Simulation summary

- BiClGa₂ in P6̄m2: revPBE DOS near EF (about ±0.2 eV) 0.269 states/eV per atom
- ordered Mg₀.₇₅Zn₀.₂₅O in P3m1: rigid-ion Morse (force field) C44 32.07 GPa, Poisson's ratio (Hill) 0.382, longitudinal sound velocity vl (polycrystalline) 7.010 km s⁻¹, speed of sound (shear waves, polycrystal) 3.064 km s⁻¹, Debye temperature from elastic wave velocities 450.1 K
- Ti3Ir3GeSi2 in P-6, -2% biaxial strain in the (0001) plane: PBEsol DOS near EF (about ±0.2 eV) 0.623 states/eV per atom, strain energy 16.94 meV per atom, mean biaxial stress (tension positive) -9.699 GPa
- CoMn in C2/m: PBE formation energy from the elements 0.08 eV atom⁻¹
- wurtzite SnC in P63mc, +0.75% biaxial strain in the (0001) plane: PET-MAD-S 1.6 (machine-learned potential) strain energy 1.848 meV per atom, mean biaxial stress (tension positive) 2.428 GPa
- hexagonal La₂O₃ in P3̄m1, biaxially strained by -1.6% in the (0001) plane: PBEsol mean atomic volume 15.8 Å3/atom [observed: unstrained La2O3 (Ia-3): volume 18.62 Å³/atom (diffraction)]
- Fe₃Te₃Tl in P6₃/m, +2% uniaxial strain parallel to [0001]: PET-OMat-S (machine-learned potential) strain energy 1.363 meV per atom, applied uniaxial stress (σ > 0 for tension) 0.925 GPa
- MgN₂Si in R3̄m: PBEsol unit-cell parameter a 2.831 Å, length of lattice vector c 14.57 Å, theoretical density 3.959 g/cm3, average distance from each atom to its closest neighbor 1.985 Å [observed: a = 2.838, c = 14.558 Å (powder); MgN2Si (Pna21): density 3.12 g/cm³ (X-ray density, X-ray powder diffraction)]